DFT results

Compound	Space group	System	Method	Cell volume per atom [Å³/atom]	experimental value
Ni$_3$Pd$_3$Al$_2$	R3m, No. 160	at 20 GPa	EAM (force field)	12.2	-
beta-Mg3As2	P-3m1	-	vdW-DF-C09	21.4	Mg3As2 (Pn-3m): volume 22.70 Å³/atom (diffraction)
c-boron monoarsenide	-	-	GFN1-xTB (tight binding)	13.1	volume 13.63 Å³/atom (diffraction)
GaAl$_3$P$_2$As$_2$	Pm, No. 6	+1% biaxial strain in the (001) plane	GFN1-xTB (tight binding)	22.1	-
ZrS$_2$O$_6$	Pa$\bar{3}$, No. 205	-	MACE-MPA-0 (machine-learned potential)	17.3	-
PbGeSi$_4$N$_8$	R3m, No. 160	-	PET-OMAD-S (machine-learned potential)	9.7	-
C15 Laves phase BaPd2	Fd-3m	-	DFT (PBEsol)	20.8	-
zinc-blende indium monophosphide	F$\bar{4}$3m, No. 216	-4.5% biaxial strain in the (001) plane	SCAN	24.4	unstrained InP (F-43m): volume 25.03 Å³/atom (diffraction)
Fe$_3$CoMn$_2$	P3m1, No. 156	-	PET-OMat-S (machine-learned potential)	10.3	-
Cs$_2$ZnSeSO$_6$	R$\bar{3}$m, No. 166	R-3m order with 100% unlike pairs	MACE-MPA-0 (machine-learned potential)	18.2	-
HfTaC$_2$	Cm, No. 8	-2% biaxial strain in the (001) plane	r2SCAN meta-GGA	11.4	-
Ga$_4$Sb$_3$Bi	P$\bar{4}$3m, No. 215	+1.6% biaxial strain in the (001) plane	PET-OMAD-S (machine-learned potential)	29.7	-
YLaCl$_6$	P$\bar{6}$, No. 174	+1% biaxial strain in the (0001) plane	DFT (PBE)	26.0	-
SiGe	C2/m, No. 12	-	GFN1-xTB (tight binding)	23.1	-
wurtzite AlP	P63mc	+3% uniaxial strain along [1-100]	GFN1-xTB (tight binding)	21.8	-
LaRu$_3$Pb$_2$	P6/mmm, No. 191	at 3 GPa	SevenNet-l3i5 (machine-learned potential)	21.0	-